ZrGeO4 (I41/a, tetragonal) / PBE0 / volume 10.4 Å³/atom; vs measured: volume = 10.41 Å³/atom (diffraction)
CoOs3 (Pm-3m, cubic) / r²SCAN / volume 13.1 Å³/atom
Sc4PtZn3 (Pmmm, orthorhombic) / r²SCAN / volume 18.2 Å³/atom
Ti2VO5 (C2/c, monoclinic) / r²SCAN+U / volume 10.7 Å³/atom
ordered Ga0.5Al0.5N (P3m1, trigonal) / HSE / volume 10.9 Å³/atom
hexagonal YGaO3 (P63cm, hexagonal) / r²SCAN / volume 12.3 Å³/atom
Cu2HgSnS4 (I-42m) / r²SCAN / volume 21.3 Å³/atom
TlY3O6 (R-3, rhombohedral) / r²SCAN / volume 15.0 Å³/atom
CaCdSn (P-62m) / rev-vdW-DF2 / volume 26.2 Å³/atom
B1 PbTe / rev-vdW-DF2 / volume 34.6 Å³/atom; vs measured: volume = 29.18 Å³/atom (diffraction)
ErZn3P3 (P63/mmc, hexagonal) / r²SCAN / volume 19.1 Å³/atom
La5Si3N9 (Cmce, orthorhombic) / r²SCAN / volume 14.4 Å³/atom
Mg3In2Se6 (R3) / r²SCAN+rVV10 / volume 27.7 Å³/atom
K4ThO4 (P-1, triclinic) / r²SCAN / volume 22.7 Å³/atom
BaMg2Ga2N4 (P4/m) / HSE / volume 13.3 Å³/atom
Sc2GeTe4 (C2/m, monoclinic) / HSE / volume 29.9 Å³/atom